Computed values

When pyrite-type MnTe2 (Pa-3) is calculated with revPBE+D3 (remark: D3 may have made this false), the formation enthalpy is -0.37 eV atom⁻¹. Experiment gives it a formation enthalpy of -30 kcal/mol (298 K).
When B<sub>6</sub>Ba (No. 221) is calculated with r2SCAN+D3, the incompressibility is 153 GPa.
We ran HSE06+D3 on Tl2Cu2SnS4 (Ibam) and found that its computed lowest direct bandgap is 1.69 eV.
When C1b MnPtSn is calculated with rev-vdW-DF2, the a is 6.174 Å. In the lab, it shows a = 6.263 Å (diffraction).
We ran BLYP on zinc blende CdTe (remark: without LO-TO splitting) and found that its maximum zone-center phonon frequency (no LO-TO splitting) is 118 cm⁻¹. Experimentally, it has a highest zone-centre phonon of 141 cm⁻¹ (Raman scattering).
We ran r2SCAN+D3 on B<sub>3</sub>Ni<sub>4</sub> (No. 62) and found that its formation enthalpy is -0.30 eV atom⁻¹. When it is measured, the formation enthalpy is -179.1 kJ/mol (orthorhombic, 298 K).
We ran vdW-DF2 on Fe<sub>2</sub>SnV (No. 225) and found that its formation enthalpy is 0.13 eV atom⁻¹.
When NaIn(TeO3)2 (Pbca) is calculated with RPBE, the a is 8.666 Å, the lattice parameter b is 14.083 Å and the lattice parameter c is 10.940 Å. When it is measured, a = 8.265, b = 13.568, c = 10.673 Å (298 K, diffraction, on the paper's own axes).